Calculated properties

NbN (niobium(III) nitride) (I41md); PBEsol; shear modulus (Hill average) 248.9 GPa; Young's modulus (Hill average) 599.7 GPa; elastic constant C11 731.3 GPa; elastic constant C12 158.6 GPa; elastic constant C13 154.7 GPa [measured: NbN (hexagonal epsilon-NbN, P63/mmc): shear modulus 200.5 GPa (ceramic, 300 K, ultrasonic interferometry); NbN (phase not stated): Young's modulus 493 GPa]
WSSe (P-6m2); GFN1-xTB (tight binding); shear modulus (Hill average) 39.56 GPa; Young's modulus (Hill average) 97.10 GPa; elastic constant C11 195.6 GPa; elastic constant C12 29.87 GPa; elastic constant C13 12.09 GPa
Al3PAs2 (I-4m2); PET-OMAD-S (machine-learned potential); shear modulus (Hill average) 37.31 GPa; Young's modulus (Hill average) 95.45 GPa; elastic constant C11 130.2 GPa; elastic constant C12 31.03 GPa; elastic constant C13 55.37 GPa; elastic constant C33 104.6 GPa
MoWN2 (R3); MACE-MPA-0 (machine-learned potential); shear modulus (Hill average) 223.6 GPa; Young's modulus (Hill average) 574.6 GPa; elastic constant C11 713.0 GPa; elastic constant C12 331.8 GPa; elastic constant C13 243.7 GPa; elastic constant C33 955.8 GPa
CoPtGeSi (P21); PET-OMat-S (machine-learned potential); shear modulus (Hill average) 47.35 GPa; Young's modulus (Hill average) 129.1 GPa; Poisson's ratio (Hill average) 0.363; longitudinal speed of sound in a polycrystal 4.539 km/s; transverse speed of sound in a polycrystal 2.106 km/s; elastic Debye temperature 294.4 K
antifluorite Mg2Ge (Fm-3m); r²SCAN; shear modulus (Hill average) 49.58 GPa; Young's modulus (Hill average) 114.7 GPa; elastic constant C11 124.2 GPa; elastic constant C12 21.50 GPa; elastic constant C44 48.43 GPa [measured: shear modulus 46.9 GPa (single crystal, isotropic average of measured single-crystal elastic constants), C11 117.9 GPa, C12 23 GPa (sound velocities), C44 46.5 GPa (sound velocities)]
GaIn4AsSb4 (R-3m); PET-OMat-S (machine-learned potential); shear modulus (Hill average) 14.28 GPa; Young's modulus (Hill average) 39.00 GPa; elastic constant C11 68.26 GPa; elastic constant C12 29.85 GPa; elastic constant C13 43.64 GPa; elastic constant C33 66.67 GPa
Zn2HgCd3Se6 (Cm); Stillinger-Weber (force field); shear modulus (Hill average) 28.61 GPa; Young's modulus (Hill average) 73.69 GPa; Poisson's ratio (Hill average) 0.288; longitudinal speed of sound in a polycrystal 3.976 km/s; transverse speed of sound in a polycrystal 2.170 km/s; elastic Debye temperature 243.2 K